## BiSbS2I2 (Pmn2_1, No. 31), nanosheet, 1-layer slab
rev-vdW-DF2 results
cleaving energy: 0.41 J/m2

## titanium molybdenum germanide (TiMoGe4) (Pmn2_1, No. 31)
DFT-r2SCAN results
mean density of states in a window of roughly ±0.4 eV centred on E_F: 0.524 states/eV per atom
mixing energy relative to TiGe2 and MoGe2 in the Pnma structure: 58.20 meV atom⁻¹

## BaMgF4 (Cmc21), (010) surface, 14.6 Å film
HSE12 results
calculated minimum direct band gap: 9.111 eV
experiment: bulk BaMgF4 (Cmc21): optical gap 9.5 eV (absorption onset from transmission and excitation spectra)

## TiPt8 (I4/mmm)
DFT-r2SCAN results
lattice parameter a: 8.350 Å
cell length c: 3.912 Å
experiment: a = 8.312, c = 3.897 Å (diffraction)

## mercury zinc sulfide (HgZn2S3) (P3m1, No. 156), (11-20) slab, 7.8 Å thick film
DFT-HSE06 results
IP: 6.54 eV

## rubidium magnesium bismuth chloride (RbMgBiCl6) (P312, No. 149), neutral Li interstitial (Li_i), cell size N_atoms = 27
M08-SO results
remark: doubtful
calculated max. energy gap near E_F: 4.209 eV

## D019 WIr3 (P6_3/mmc, No. 194), W-site In (In_W), substituted fraction x = 1/6
BLYP results
mean density of states in a window of roughly ±0.4 eV centred on E_F: 0.490 states/eV per atom

## lithium uranium nitride (Li2UN2) (P-3m1, No. 164), (11-20) slab, 3.4 Å thick film
DFT-PBEsol results
work function φ: 2.60 eV

## BeZnS2, (010) film, about 7 Å thick ({110} on the underlying cubic axes), with Se for the outermost S
DFT-PBEsol results
IP: 5.97 eV

## ordered In1.5Al0.5Se3 (Cm, No. 8)
r²SCAN+D3(BJ) results
lattice parameter a: 6.878 Å
unit-cell edge length b: 3.923 Å
cell length c: 19.32 Å

## La-Ag-Cu-Al compound La2AgCu3Al4 (P-4m2, No. 115), neutral La on the Cu site (La_Cu) (4-fold site), 30-atom cell, chemical potentials of the pure elements
DFT-r2SCAN results
energy of formation: 1.18 eV

## phi-AgIn2 (I4/mcm), Al substituting for In, 25% Al
AM05 results
mean density of states in a window of roughly ±0.4 eV centred on E_F: 0.377 states/eV per atom

## lithium lanthanum iron oxide (LiLa2FeO6) (R-3, No. 148), Fe-site Br (Br_Fe), substituted fraction x = 1/4
DFT-PBEsol results
remark: not the ground state
energy of substitution: 5.73 eV

## Ta-Pt compound TaPt2 (Pnma, No. 62), (001) slab, 4.3 Å thick film
SevenNet-0 (machine-learned potential) results
specific surface energy: 1.48 J/m2

## scandium cobalt antimonide (Sc4CoSb) (C2/c, No. 15), neutral Sb on the Sc site (Sb_Sc) (13-fold site), 24-atom cell, chemical potentials of the pure elements
PET-OMAD-S (machine-learned potential) results
energy of formation: -1.54 eV

## Ba3Al4 (Immm), (010) surface, 12.7 Å film
DFT-HSE06 results
work function φ: 2.60 eV

## ordered Ge1.75Si1.25C (P1, No. 1), C-site B (B_C) (site 1 of 4), substituted fraction x = 1/8
DFT-HSE06 results
mean density of states in a window of roughly ±0.4 eV centred on E_F: 0.065 states/eV per atom

## Sr-Rh-Sn compound SrRhSn (P4/nmm, No. 129), (100) slab, 11.2 Å thick film
MS-PBEl results
calculated bandgap: 0.00 eV

## Hf-Au-In compound Hf2Au2In (P4_2/mnm, No. 136), In-site Tl (Tl_In), substituted fraction x = 1/8
DFT-PBEsol results
mean density of states in a window of roughly ±0.4 eV centred on E_F: 0.545 states/eV per atom

## SnGe3S2Se2 (R3m), (11-20) surface, 9.8 Å film
DFT (LDA) results
remark: doubtful
calculated minimum direct band gap: 0.717 eV

## NiSe2O5 (C2/c, No. 15)
DFT-HSE06 results
lattice parameter a: 7.911 Å
unit-cell edge length b: 10.52 Å
cell length c: 5.769 Å

## Y2GeCl2 (P-3m1, No. 164), nanosheet, 1-layer slab
mBEEF results
calculated bandgap: 0.38 eV

## zirconium aluminum carbide (Zr3AlC) (Cmcm, No. 63), Zr-site Na (Na_Zr) (15-fold site), substituted fraction x = 1/18
PET-OMat-S (machine-learned potential) results
energy of substitution: 3.12 eV

## Sc2PbHfO6 (R3), Mg substituting for Sc (site 2 of 2), 1 in 8
r²SCAN+rVV10 results
calculated max. energy gap near E_F: 3.055 eV
calculated gap between the highest occupied and lowest unoccupied levels: 0.223 eV